First-principles data

Experiment gives MgO2 (Pa-3) an optical gap of 4.41 eV (nanostructure, UV-Vis absorption). MgO2 (space group #205) was studied in DFT-PBEsol, where its computed bandgap energy equals 4.0 eV. Within GW (G0W0 from PBE), Na3LiS4 (space group #164) (ε_biax = +2.4% in the (0001) plane) is found to have a computed bandgap energy of 3.0 eV. Within GW (G0W0 from PBE), ScInAlN3 (space group #156) is found to have a computed bandgap energy of 2.8 eV. Hg2ZnSe3 (space group #119) was studied in PBE0, where its computed bandgap energy equals 0.8 eV. Pt4GeSi3 (space group #6) (ε_biax = -2.4% in the (100) plane) was studied in PW91+SOC, where its computed bandgap energy equals 0.0 eV. Within revTPSS, ZrGa (space group #62) is found to have a computed bandgap energy of 0.0 eV. Bi3SbTe6 (space group #166) was studied in PBEsol+D3, where its computed bandgap energy equals 0.2 eV. LaCoAl2 (space group #65) (ε_biax = +3% in the (001) plane) was studied in DFT (LDA), where its computed bandgap energy equals 0.0 eV. Within GW (G0W0 from LDA), CuSbBr4 (space group #10) is found to have a computed bandgap energy of 1.4 eV. In experiments on unstrained TaAl3 (I4/mmm), the band gap is 0 eV (metallic, no gap). Within DFT-PBE, D022 TaAl3 (space group I4/mmm) (+2% uniaxial strain along [001]) is found to have a computed bandgap energy of 0.0 eV. Within HSE06@PBE, an atomically thin sheet of TaNbSe2S2I4 (uniaxial ΔL/L_0 = +1.5% along the in-plane direction orthogonal to a shortest lattice vector) is found to have a computed bandgap energy of 2.2 eV. WSnS4 (space group #65) (pressure: 3 GPa) was studied in DFT-PBE, where its computed bandgap energy equals 0.0 eV. MgMn2Se4 (space group #227) (treated as non-magnetic) was studied in DFT (LDA), where its computed bandgap energy equals 0.0 eV. Experiment gives WSSe (P3m1) an optical gap of 1.89 eV (film, 1 layer, 4 K, reflectance contrast and photoluminescence). Within DFT (LDA), WSSe (space group P3m1) is found to have a computed bandgap energy of 0.5 eV. SnSi3CGe3 (space group #8) was studied in HSE06@PBE (remark: doubtful: the step to a band edge, which was taken from another method's bands, may not hold here), where its computed bandgap energy equals 0.4 eV. In experiments on Ag3Sn (Pmmn) at ambient pressure, the band gap is 0 eV (a metal, no gap). Within DFT (LDA), Ag3Sn (space group #187) (pressure: 7.5 GPa) is found to have a computed bandgap energy of 0.0 eV. Experiment gives NaInO2 (R-3m) at ambient pressure a band gap of 3.9 eV (powder). NaInO2 (space group #166) (pressure: 20 GPa) was studied in DFT-PBE, where its computed bandgap energy equals 2.6 eV. Within revPBE, CdHgZn2Se4 (space group #156) (P3m1 ordering, 20% unlike pairs) is found to have a computed bandgap energy of 0.3 eV. An atomically thin sheet of Sn2PtSSe5 (+1.5% in-plane biaxial strain) was studied in DFT-PBE, where its computed bandgap energy equals 1.1 eV. As measured, BaTiO3 (P4mm) has a band gap of 3.2 eV (undoped). Within DFT (r2SCAN), BaTiO3 (space group Amm2) is found to have a computed bandgap energy of 2.5 eV. Within DFT-PBE, Rb2WO4 (space group #12) (+2.25% biaxial strain in (001), no Poisson relaxation) is found to have a computed bandgap energy of 4.6 eV. Within rev-vdW-DF2, Ti2PtNiSi2 (space group #31) is found to have a computed bandgap energy of 0.0 eV. Within DFT-PBEsol, KLiSb2F12 (space group #166) is found to have a computed bandgap energy of 5.0 eV. When unstrained GeS (Pnma) is measured, the band gap is 1.6 eV. Within PBE0, orthorhombic GeS (space group Pnma) (+3% biaxial strain in the (100) plane) is found to have a computed bandgap energy of 2.7 eV.